{"formula": "C4 Si1", "sg": "No. 160", "case": "Va_C (q = 0) center (site 1 of 8), 40-atom cell", "xc": "LDA", "remark": "doubtful", "total magnetization of the cell [Bohr magnetons]": 0.125, "max. atomic spin moment ms [Bohr magnetons]": 0.030}
{"formula": "half-Heusler ScNiSb", "case": "(110) slab, 19.2 Å film", "xc": "PBEsol", "remark": "doubtful: the gap is so narrow that the bands may be crossed or inverted", "calculated energy band gap [eV]": 0.11, "experiment": "bulk ScNiSb (F-43m): band gap 0.38 eV (Arrhenius fit of resistivity)"}
{"formula": "As1 K1 Sn1", "sg": "No. 186", "xc": "rev-vdW-DF2", "average volume per atom [Å³/atom]": 32.4, "experiment": "volume 31.13 Å³/atom (diffraction)"}
{"formula": "tantalum mononitride (TaN)", "case": "(11-20)-oriented film, about 9 Å thick, with W for the outermost Ta", "xc": "RPBE", "WF [eV]": 4.60}
{"formula": "BiCrO3", "sg": "R32", "xc": "PBE+U", "max. atomic spin moment ms [Bohr magnetons]": 2.983, "experiment": "BiCrO3 (monoclinic distorted perovskite, C2/c): ordered moment 2.55 μB (powder, for Cr, neutron diffraction)"}
{"formula": "Cs1 F3 Na1", "sg": "No. 221", "xc": "PET-MAD-S 1.6 (machine-learned potential)", "enthalpy of formation [eV per atom]": -2.30}
{"formula": "Mo1 S3 Se1 Ti1", "sg": "No. 156", "xc": "LDA", "remark": "doubtful: the average over energy may be far from the value at the Fermi level itself, and can even change the other way", "N(E) within ~0.4 eV of EF [states/eV per atom]": 0.282}
{"formula": "Hf1 Se4 Zr1", "sg": "No. 119", "case": "(100) slab, 7.9 Å film", "xc": "PBEsol", "mean distance to the closest neighbouring atom [angstrom]": 2.547, "minimum nearest-neighbour distance [angstrom]": 2.473}
{"formula": "wurtzite magnesium telluride", "sg": "No. 186", "case": "(11-20) slab, 9.1 Å film", "xc": "PBEsol", "surface energy γ [J/m^2]": 0.33}
{"formula": "Hf1 N6 Ti5", "sg": "No. 12", "case": "(100) slab, 9.0 Å film", "xc": "PBE", "calculated energy band gap [eV]": 0.00}
{"formula": "MgZn3O4", "sg": "P3m1", "case": "(11-20) surface, 6.5 Å film", "xc": "PBEsol", "ionization energy [eV]": 5.92}
{"formula": "Pb3 S1 Se1 Te1", "sg": "No. 156", "xc": "PET-OMAD-S (machine-learned potential)", "enthalpy of formation [eV per atom]": -0.47}
{"formula": "Pt1 S2 Se2 Zr1", "sg": "No. 6", "case": "2D form, 1 layer", "xc": "r2SCAN+D3(BJ)", "remark": "doubtful", "ionization energy [eV]": 5.89}
{"formula": "In2GaAs3", "sg": "Imm2", "case": "(010) surface, 12.6 Å film", "xc": "HSE06", "calculated direct band gap [eV]": 1.234}
{"formula": "wurtzite cadmium(II) sulfide", "sg": "No. 186", "case": "(10-10) slab, 7.1 Å film", "xc": "HSE06@PBE", "ionization energy [eV]": 6.61, "experiment": "CdS (P63mc): ionisation energy 7.21 eV"}
{"formula": "O9 Re1 W2", "sg": "No. 164", "xc": "LDA", "density [g/cm3]": 7.169, "mean distance to the closest neighbouring atom [angstrom]": 1.877, "a [angstrom]": 5.343, "cell length c [angstrom]": 6.539, "average nearest-neighbor distance around Re (CN = 6) [angstrom]": 1.871, "average nearest-neighbor distance around W (CN = 6) [angstrom]": 1.897}